First-principles data

With r²SCAN+SOC, we obtain for intermetallic Nb2PtCu in P4/mmm, #123 (on the lattice of Zr2PtCu) a calculated energy band gap of 0.0 eV.
Calculations on platinum palladium nickel silicide (Pt4PdNi3Si8) in Pm, #6 (-2.4% biaxial strain in the (001) plane) with MACE-MPA-0 (machine-learned potential) yield a volume per atom of 14 Å^3/atom.
Calculations on intermetallic NbSn2 in Fddd, #70 (-2.4% uniaxial strain along [001]) with PET-MAD-S 1.6 (machine-learned potential) yield a volume per atom of 22 Å^3/atom. In experiments on unstrained NbSn2 (Fddd), the volume is 22.12 Å³/atom (diffraction).
With DFT (PBEsol), we obtain for cubic antiperovskite Ca3SnO (+1.5% biaxial strain in the (001) plane) a strain-induced change in total energy of 3.835 meV per atom and an average in-plane stress (σxx + σyy)/2 (tensile > 0) of 1.879 GPa.
With DFT (PBEsol), we obtain for intermetallic FeCo4Ni3 in P-4m2, #115 a density ρ of 9.255 g/cm^3, a mean NN distance of 2.435 angstrom, an a of 3.497 angstrom, a c-axis lattice parameter of 6.861 angstrom and a ⟨dNN⟩ (Fe site, 12-fold coordination) of 2.467 angstrom.
With PET-OMAD-S (machine-learned potential), we obtain for In3SbS3 in R3c, #161 a volume per atom of 25 Å^3/atom.
Calculations on chlorargyrite (AgCl) with DFT (PBE) yield a volume per atom of 22 Å^3/atom. In experiments on AgCl (Fm-3m), the volume is 21.33 Å³/atom (diffraction).
With DFT (PBEsol), we obtain for calcium carbide (CaC6) in Pm-3m, #221 (on the lattice of CaB6) a density of states N(E) averaged over approximately EF ± 0.2 eV of 0.543 states/eV per atom.